DFT results

[PET-OMat-S+D3(BJ) (machine-learned potential)] C10H6S2 (P-1, No. 2): volume = 11.4 Å³ per atom [experiment: volume 11.80 Å³/atom (298 K, diffraction)]
[PET-OMAD-S (machine-learned potential)] Pb3MoO6 (C2/m, No. 12): volume = 15.1 Å³ per atom
[PET-OMat-S (machine-learned potential)] rhombohedral B13C2: volume = 7.4 Å³ per atom
[rigid-ion Morse (force field)] BaSrZr2O6 (P4/mmm, No. 123): volume = 14.6 Å³ per atom
[r2SCAN] Mg6SSeTe4 (P3m1, No. 156): volume = 30.4 Å³ per atom
[MACE-MPA-0 (machine-learned potential)] SnSi6CGe6 (R3m): volume = 21.0 Å³ per atom
[SevenNet-0+D3(BJ) (machine-learned potential)] CS2 (Pnma, No. 62) (remark: doubtful: it relaxed to a cell whose proportions differ from the given one's by over 8%): volume = 28.6 Å³ per atom
[MACE-MPA-0 (machine-learned potential)] Pd2BiTe (P-6m2, No. 187), [1-100] axis strained uniaxially by -2.4%: volume = 22.6 Å³ per atom
[SevenNet-l3i5 (machine-learned potential)] TaNbW2Ru4Co8 (I4mm, No. 107): volume = 12.9 Å³ per atom
[r2SCAN] Co2Cu2In2BiSb (P1, No. 1), P1 configuration, 67% heteroatomic pairs: volume = 17.2 Å³ per atom
[PBEsol] In5AlP4As2 (P3m1): volume = 25.4 Å³ per atom
[PET-OMat-S (machine-learned potential)] Hf2FeN (P6_3/mmc, No. 194): volume = 14.4 Å³ per atom
[BEEF-vdW] NaAl2TaO6 (R-3): volume = 11.3 Å³ per atom
[PET-OMat-S (machine-learned potential)] MoCr2C (Cmcm, No. 63), [100] axis strained uniaxially by -0.75%: volume = 10.6 Å³ per atom
[r2SCAN] Sr2ZrTiO6 (C2/m): volume = 12.9 Å³ per atom
[r2SCAN] MAX-phase V2GaC, (10-10) biaxial strain, ε = +2.4%: volume = 12.2 Å³ per atom
[SCAN+rVV10] Cd2SnPbPAs3 (P1, No. 1): volume = 27.9 Å³ per atom
[SG4] CdMgTiSe4 (I-4, No. 82): volume = 26.3 Å³ per atom
[MACE-MPA-0 (machine-learned potential)] Fe2Co2Pd3 (R3m, No. 160): volume = 13.5 Å³ per atom
[PET-OMat-S (machine-learned potential)] MnReB8 (P2/m, No. 10): volume = 7.8 Å³ per atom
[PBEsol] CsMnVF6 (P-31m, No. 162): volume = 18.2 Å³ per atom
[PET-OMat-S (machine-learned potential)] VNi (P4/mmm, No. 123): volume = 11.9 Å³ per atom
[PET-OMat-S (machine-learned potential)] AgCuAl2Te4 (I-4): volume = 29.7 Å³ per atom
[HSE06] hexagonal WC (P-6m2, No. 187), (11-20) biaxial strain, ε = -0.75%: volume = 10.2 Å³ per atom [experiment: unstrained WC (P-6m2): volume 10.32 Å³/atom (diffraction)]